First-principles data

rutile RuO2; vdW-DF-cx; lattice parameter along the a axis 4.476 angstrom; c-axis length 3.106 angstrom [experiment: a = 4.49, c = 3.11 Å (tetragonal)]
CoGa3 (P42/mnm); PBEsol; lattice parameter along the a axis 6.173 angstrom; c-axis length 6.366 angstrom [experiment: a = 6.23, c = 6.431 Å (tetragonal)]
beta-brass (CuZn); BEEF-vdW; lattice parameter along the a axis 2.993 angstrom [experiment: a = 2.945 Å (CsCl type)]
claudetite (As2O3) (P21/c); PBEsol; lattice parameter along the a axis 4.511 angstrom; unit-cell edge length b 12.813 angstrom; c-axis length 6.724 angstrom; unit-cell angle β 126.22 deg [experiment: a = 4.546, b = 13.001 Å (X-ray diffraction, on the paper's own axes)]
cubic Laves phase PrPt2; r2SCAN; lattice parameter along the a axis 7.785 angstrom [experiment: a = 7.711 Å (MgCu2 type)]
MoSi2-type Hf2Cu (I4/mmm); PBE0; lattice parameter along the a axis 3.175 angstrom; c-axis length 11.317 angstrom [experiment: a = 3.17, c = 11.133 Å (MoSi2 type)]
Hg3AsS4Cl (P63mc); BEEF-vdW; lattice parameter along the a axis 7.643 angstrom; c-axis length 9.870 angstrom [experiment: a = 7.45, c = 9.022 Å (single crystal, 293 K, single-crystal X-ray diffraction)]
corundum-type V2O3 (R-3c); HSE06+D3; lattice parameter along the a axis 4.972 angstrom; c-axis length 13.762 angstrom [experiment: a = 4.952, c = 14.003 Å (corundum, single crystal, metallic phase)]